Computed values

Formula	Symmetry	System	Theory	Result	observed
Pb2SeSO6	Pm	-1% equibiaxial strain in (010)	GGA-PBEsol	unit cell dimension a 4.456 Å; cell parameter along the b axis 5.443 Å; cell parameter along the c axis 6.375 Å; density 6.958 g/cm³; avg. NN distance rNN 1.811 Å; d_min(Pb–first shell) 2.530 Å	-
Sc3RuC4	Immm	-2% biaxial strain in the (001) plane	GGA-PBEsol	unit cell dimension a 3.217 Å; cell parameter along the b axis 4.375 Å; cell parameter along the c axis 12.41 Å; density 5.398 g/cm³; avg. NN distance rNN 1.857 Å; d_min(C–first shell) 1.418 Å	Sc3RuC4 (Immm): a = 3.311, b = 4.489, c = 12.385 Å (293 K, X-ray diffraction, on the paper's own axes)
Cu9FeSrP4	C2/m	-	GGA-PBE	unit cell dimension a 23.20 Å; cell parameter along the b axis 3.798 Å; cell parameter along the c axis 9.603 Å; β (conventional cell) 96.00 degrees	-
Sr2NiCoO6	P4/mmm	-	GGA-PBEsol	unit cell dimension a 5.317 Å; cell parameter along the c axis 3.823 Å; density 5.974 g/cm³; avg. NN distance rNN 2.036 Å; d_min(Ni–first shell) 1.895 Å; maximum distance from Ni to its first-shell neighbors 1.912 Å	-
Mo3WO12	Pm	+0.75% uniaxial deformation along [100]	rVV10	unit cell dimension a 3.936 Å; cell parameter along the b axis 3.726 Å; cell parameter along the c axis 14.11 Å; density 5.327 g/cm³; avg. NN distance rNN 1.783 Å; d_min(Mo–first shell) 1.689 Å	-
PdNiSi2	P21	+3% equibiaxial strain in (100)	r²SCAN	unit cell dimension a 4.309 Å; cell parameter along the b axis 5.028 Å; cell parameter along the c axis 4.804 Å; density 7.069 g/cm³; avg. NN distance rNN 2.350 Å; d_min(Pd–first shell) 2.391 Å	-
Al2Ga3InP6	P-4m2	-2% equibiaxial strain in (110)	GGA-PBEsol	unit cell dimension a 3.902 Å; cell parameter along the c axis 16.25 Å; density 3.786 g/cm³; avg. NN distance rNN 2.363 Å; d_min(Al–first shell) 2.355 Å; maximum distance from Al to its first-shell neighbors 2.355 Å	-
Co2LuNaF8	I422	-	PBE+U	unit cell dimension a 5.342 Å; cell parameter along the c axis 10.38 Å	-
Nb2CSi	R-3m	-	GGA-PBE	unit cell dimension a 3.179 Å; cell parameter along the c axis 19.55 Å; density 6.576 g/cm³; avg. NN distance rNN 2.331 Å	-
cubic strontium titanium trioxide	Pm-3m	under 6 GPa	GGA-PBEsol	unit cell dimension a 3.857 Å; density 5.311 g/cm³; avg. NN distance rNN 2.088 Å; d_min(Ti–first shell) 1.928 Å; maximum distance from Ti to its first-shell neighbors 1.928 Å; ΔV/V0 -2.986 %	SrTiO3 (Pm-3m) at ambient pressure: density = 5.13 g/cm³ (synthetic); SrTiO3 (cubic perovskite, Pm-3m) at ambient pressure: a = 3.905 Å (bulk)
Sn5SSe4	R-3m	-1% equibiaxial strain in (0001)	GGA-PBEsol	unit cell dimension a 4.136 Å; cell parameter along the c axis 51.67 Å; density 6.125 g/cm³; avg. NN distance rNN 2.936 Å; d_min(Sn–first shell) 2.879 Å; maximum distance from Sn to its first-shell neighbors 2.963 Å	-
Al14GdCa12	C2/m	-	PBE+U	unit cell dimension a 15.47 Å; cell parameter along the b axis 9.745 Å; cell parameter along the c axis 9.690 Å; β (conventional cell) 108.1 degrees	-
ZrSr2O4	Pbam	+0.5% equibiaxial strain in (010)	GGA-PBE	unit cell dimension a 6.120 Å; cell parameter along the b axis 10.30 Å; cell parameter along the c axis 3.421 Å; density 5.090 g/cm³; avg. NN distance rNN 2.238 Å; d_min(Sr–first shell) 2.510 Å	-
orthorhombic nickel monogermanide	-	+2.4% uniaxial deformation along [100]	GGA-PBEsol	unit cell dimension a 5.448 Å; cell parameter along the b axis 3.394 Å; cell parameter along the c axis 5.706 Å; density 8.266 g/cm³; avg. NN distance rNN 2.332 Å; d_min(Ge–first shell) 2.332 Å	NiGe (Pnma): a = 5.4, b = 3.45, c = 5.85 Å (powder, X-ray diffraction, on the paper's own axes)
TaMoW2CN3	P3m1	-	GGA-PBE	unit cell dimension a 2.891 Å; cell parameter along the c axis 11.58 Å; density 13.84 g/cm³; avg. NN distance rNN 2.176 Å	-
Zr5C2N3	R-3m	under 8 GPa	GGA-PBEsol	unit cell dimension a 3.226 Å; cell parameter along the c axis 39.45 Å; density 7.318 g/cm³; avg. NN distance rNN 2.270 Å; mean distance d_avg of the 6 nearest atoms from the Zr site 2.280 Å	-
SnO (tin(II) oxide)	Pmn21	-0.5% uniaxial deformation along [001]	PBE+D3(BJ)	unit cell dimension a 3.353 Å; density 6.051 g/cm³; avg. NN distance rNN 2.154 Å; d_min(O–first shell) 2.154 Å; mean transverse normal strain 0.111 %	unstrained SnO (tetragonal, P4/nmm): density = 6.446 g/cm³
W2NbTaO8	Cmm2	-	r²SCAN	unit cell dimension a 6.971 Å; cell parameter along the b axis 6.984 Å; cell parameter along the c axis 5.689 Å; density 9.227 g/cm³; avg. NN distance rNN 1.996 Å; d_min(O–first shell) 1.931 Å	-
GeHf2O6	C2	+3.6% equibiaxial strain in (100)	GGA-PBE	unit cell dimension a 9.802 Å; cell parameter along the b axis 6.245 Å; cell parameter along the c axis 6.626 Å; density 4.304 g/cm³; avg. NN distance rNN 1.847 Å; d_min(O–first shell) 1.761 Å	-
GeSn2N4	P21/m	+3% equibiaxial strain in (001)	GGA-PBE	unit cell dimension a 8.886 Å; cell parameter along the b axis 3.444 Å; cell parameter along the c axis 8.564 Å; density 5.402 g/cm³; avg. NN distance rNN 1.957 Å; d_min(N–first shell) 1.853 Å	-
LaOI (lanthanum oxide iodide)	P4/nmm	-	PBE+D3(BJ)	unit cell dimension a 4.139 Å; cell parameter along the c axis 8.985 Å; density 6.081 g/cm³; avg. NN distance rNN 2.747 Å	a = 4.144, c = 9.126 Å
Co2YGe2	I4/mmm	-	GGA-PBEsol	unit cell dimension a 3.902 Å; cell parameter along the c axis 10.02 Å; density 7.667 g/cm³; avg. NN distance rNN 2.451 Å	a = 3.97, c = 10.06 Å (ThCr2Si2-type tetragonal, 300 K, powder x-ray diffraction)
Sn3Se2Te	P-3m1	-	GGA-PBEsol	unit cell dimension a 4.279 Å; cell parameter along the c axis 10.47 Å; density 6.422 g/cm³; avg. NN distance rNN 3.003 Å; d_min(Sn–first shell) 2.980 Å; maximum distance from Sn to its first-shell neighbors 3.116 Å	-
CrNi3	I4/mmm	at 6 GPa	GGA-PBEsol	unit cell dimension a 3.427 Å; cell parameter along the c axis 6.996 Å; density 9.219 g/cm³; avg. NN distance rNN 2.423 Å; mean distance d_avg of the 12 nearest atoms from the Cr site 2.440 Å	-